Q: What does PBE give for CdSiAs<sub>2</sub> in I-42d (on the lattice of ZnSiAs2)?
A: The hole mass (harmonic mean over directions) is 0.166 m_e.

Q: What does PBE give for KLaSn2O6 in Amm2 (remark: doubtful)?
A: The hole mass (harmonic mean over directions) is 2.005 m_e.

Q: What does mBJ give for CdS (cadmium sulfide) in P6<sub>3</sub>mc (on the lattice of CdSe)?
A: The hole mass (harmonic mean over directions) is 0.623 m_e.
When unstrained CdS (wurtzite, P63mc) is measured, the hole mass is 0.8 m_e.

Q: What does PBEsol give for ferroelectric LiTaO<sub>3</sub> (remark: doubtful)?
A: The hole mass (harmonic mean over directions) is 1.820 m_e.

Task: estimate the r2SCAN result for Ge<sub>2</sub>HfSnO<sub>6</sub> in P4/mmm (remark: doubtful).
Answer: hole mass (harmonic mean over directions) 1.601 m_e

Task: estimate the LDA result for Ga7AlP3As5 in Cm.
Answer: hole mass (harmonic mean over directions) 0.104 m_e

Q: What does PBE+D3 give for Sr<sub>3</sub>AsCl<sub>3</sub> in Pm-3m?
A: The hole mass (harmonic mean over directions) is 0.366 m_e.

Q: What does PBE give for 3C-SiC in F-43m (-0.5% uniaxial strain along [001])?
A: The hole mass (harmonic mean over directions) is 0.492 m_e, the energy relative to the unstrained cell is 0.269 meV/atom and the uniaxial stress, positive in tension is -1.589 GPa.
As measured, unstrained SiC (3C, F-43m) has a hole mass of 0.45 m_e.

Task: estimate the SCAN result for YScAl<sub>4</sub>N<sub>6</sub> (yttrium scandium aluminum nitride) in Cm.
Answer: hole mass (harmonic mean over directions) 0.501 m_e

Task: estimate the PBE+D3(BJ) result for Cs<sub>3</sub>BrI<sub>2</sub> in C2/m (at 6 GPa) (remark: doubtful).
Answer: hole mass (harmonic mean over directions) 0.793 m_e

Task: estimate the r2SCAN result for La2YLuO6 in Pm.
Answer: hole mass (harmonic mean over directions) 1.832 m_e

Task: estimate the r2SCAN result for CdSnO3 in R32 (remark: doubtful).
Answer: hole mass (harmonic mean over directions) 1.667 m_e

Q: What does PBE give for ordered ScIn<sub>0.5</sub>Ga<sub>0.5</sub>O<sub>3</sub> in P-3m1 (+1.5% uniaxial strain along [11-20])?
A: The hole mass (harmonic mean over directions) is 0.675 m_e, the energy relative to the unstrained cell is 0.484 meV/atom and the uniaxial stress, positive in tension is 0.866 GPa.

Q: What does GLLB-SC give for CaCdAsI in Pmm2 (at 1 GPa) (remark: doubtful)?
A: The hole mass (harmonic mean over directions) is 1.848 m_e.

Task: estimate the PBE result for LaYScAlO6 in R3 (+1.6% biaxial strain in the (10-10) plane) (remark: doubtful).
Answer: hole mass (harmonic mean over directions) 1.792 m_e

Task: estimate the rVV10 result for ordered Sn<sub>0.5</sub>Ge<sub>0.5</sub>S<sub>0.5</sub>Se<sub>0.5</sub> in Pmc2<sub>1</sub>.
Answer: hole mass (harmonic mean over directions) 0.358 m_e

Q: What does revPBE give for ordered Si<sub>0.625</sub>Ge<sub>0.375</sub> in P-43m (+2.4% biaxial strain in the (111) plane)?
A: The hole mass (harmonic mean over directions) is 0.154 m_e.

Q: What does LDA give for FeAsS in P2<sub>1</sub>/c (-2% biaxial strain in the (100) plane) (remark: doubtful: the k-points may have missed a band edge, or a crossing of bands)?
A: The hole mass (harmonic mean over directions) is 0.907 m_e.

Q: What does PBE+D4 give for Si<sub>2</sub>P<sub>2</sub>O in Cmc2<sub>1</sub> (+1% biaxial strain in the (001) plane)?
A: The hole mass (harmonic mean over directions) is 0.676 m_e, the energy relative to the unstrained cell is 1.288 meV/atom and the mean in-plane stress, positive in tension is 1.307 GPa.

Q: What does revTPSS give for GaAl<sub>2</sub>BN<sub>4</sub> in P3m1?
A: The hole mass (harmonic mean over directions) is 0.706 m_e.

Q: What does PBEsol+D3(BJ) give for wurtzite ZnS (-3.6% uniaxial strain along [11-20])?
A: The hole mass (harmonic mean over directions) is 0.453 m_e, the energy relative to the unstrained cell is 7.134 meV/atom and the uniaxial stress, positive in tension is -3.395 GPa.
Experiment gives unstrained ZnS (P63mc) a hole mass of 1.4 m_e (along c, top).

Q: What does PBE+D3(BJ) give for SnSiSSe3 in P3m1?
A: The hole mass (harmonic mean over directions) is 0.547 m_e.

Task: estimate the LDA result for ordered MnHf<sub>0.5</sub>Ti<sub>0.5</sub>O<sub>3</sub> in R3 (remark: doubtful).
Answer: hole mass (harmonic mean over directions) 3.784 m_e

Q: What does PBE give for otavite (CdCO<sub>3</sub>) in R-3c (-1.5% biaxial strain in the (10-10) plane)?
A: The hole mass (harmonic mean over directions) is 1.710 m_e, the energy relative to the unstrained cell is 2.377 meV/atom and the mean in-plane stress, positive in tension is -1.876 GPa.

Q: What does PBEsol give for Zn3SSeTe in Imm2?
A: The hole mass (harmonic mean over directions) is 0.230 m_e.

Task: estimate the r2SCAN result for CdMnS<sub>2</sub> (cadmium manganese sulfide) in Cm (remark: doubtful).
Answer: hole mass (harmonic mean over directions) 0.593 m_e

Q: What does optB88-vdW give for ordered In<sub>0.5</sub>Al<sub>0.5</sub>Sb<sub>0.25</sub>As<sub>0.75</sub> in Pm (remark: doubtful)?
A: The hole mass (harmonic mean over directions) is 0.114 m_e.

Task: estimate the PBE result for ordered Ge<sub>0.5</sub>Si<sub>0.5</sub>O<sub>2</sub> in P2<sub>1</sub>.
Answer: hole mass (harmonic mean over directions) 2.774 m_e

Task: estimate the PBEsol result for galena (PbS) in Fm-3m.
Answer: hole mass (harmonic mean over directions) 0.135 m_e
When it is measured, the hole mass is 0.1 m_e (approximate).

Q: What does SCAN give for ScCu<sub>2</sub>GaO<sub>4</sub> (scandium copper gallium oxide) in P-3m1 (remark: doubtful)?
A: The hole mass (harmonic mean over directions) is 1.403 m_e.

Q: What does mBJ give for alpha-SnCN<sub>2</sub>H<sub>5</sub>I<sub>3</sub> in Amm2 (+3% uniaxial strain along [010], other dimensions held)?
A: The hole mass (harmonic mean over directions) is 0.149 m_e.

Q: What does PBE give for TiSiC<sub>2</sub> in P3m1 (remark: doubtful)?
A: The hole mass (harmonic mean over directions) is 0.781 m_e.